Task: estimate the r2SCAN+U result for hexagonal BaFe₂O₄ (barium monoferrite) (#189).
Answer: computed smallest direct band-gap energy Eg,dir 3.64 eV

Task: estimate the HSE06 result for orthorhombic Li₂BO₂F (#26).
Answer: computed smallest direct band-gap energy Eg,dir 7.52 eV and mass per unit volume 2.18 g cm⁻³

Q: What does PBE0 give for monoclinic LiMgF₃ (#12)?
A: The computed smallest direct band-gap energy Eg,dir is 9.84 eV, the mass per unit volume is 2.69 g cm⁻³ and the energy relative to competing phases is 29 meV/atom.

Q: What does r²SCAN give for hexagonal cesium nickel fluoride (#194)?
A: The computed smallest direct band-gap energy Eg,dir is 3.20 eV.

Task: estimate the HSEsol result for orthorhombic RbAuS (#63).
Answer: computed smallest direct band-gap energy Eg,dir 3.00 eV, mass per unit volume 5.89 g cm⁻³ and energy relative to competing phases -31 meV/atom

Q: What does HSE06 give for Rb2Ag2SnTe4 (Fmm2)?
A: The computed smallest direct band-gap energy Eg,dir is 1.27 eV, the mass per unit volume is 5.34 g cm⁻³ and the energy relative to competing phases is -9 meV/atom.

Task: estimate the r2SCAN+U result for trigonal Na₄FeO₂F₃ (#156).
Answer: computed smallest direct band-gap energy Eg,dir 1.74 eV

Task: estimate the HSE06 result for tetragonal RbFeSe₂ (#119).
Answer: computed smallest direct band-gap energy Eg,dir 1.83 eV and mass per unit volume 4.46 g cm⁻³

Task: estimate the HSE06 result for hexagonal Sr₂SBr₂ (#186).
Answer: computed smallest direct band-gap energy Eg,dir 5.12 eV

Q: What does HSE06 give for hexagonal Ba₂LaF₇ (#194)?
A: The computed smallest direct band-gap energy Eg,dir is 8.22 eV.

When LiAlSe2 (Pna21) is measured, the band gap is 3.6 eV (powder, optical band gap).
Q: What does HSE06 give for LiAlSe2 (Pna21)?
A: The computed smallest direct band-gap energy Eg,dir is 4.22 eV.

Task: estimate the HSE06 result for orthorhombic Rb₂C₂O₄ (rubidium oxalate) (#65).
Answer: computed smallest direct band-gap energy Eg,dir 4.86 eV

Task: estimate the HSEsol result for orthorhombic BaYAgTe₃ (#63).
Answer: computed smallest direct band-gap energy Eg,dir 1.57 eV, mass per unit volume 6.34 g cm⁻³ and energy relative to competing phases -35 meV/atom

Q: What does r²SCAN give for LiAlSi (P63mc)?
A: The computed smallest direct band-gap energy Eg,dir is 1.08 eV.

Task: estimate the HSEsol result for orthorhombic Mg₂BeN₂ (#72).
Answer: computed smallest direct band-gap energy Eg,dir 4.66 eV, mass per unit volume 3.18 g cm⁻³ and energy relative to competing phases 154 meV/atom

Q: What does HSE06 give for orthorhombic LuCu₃ZnS₄ (#26)?
A: The computed smallest direct band-gap energy Eg,dir is 2.00 eV.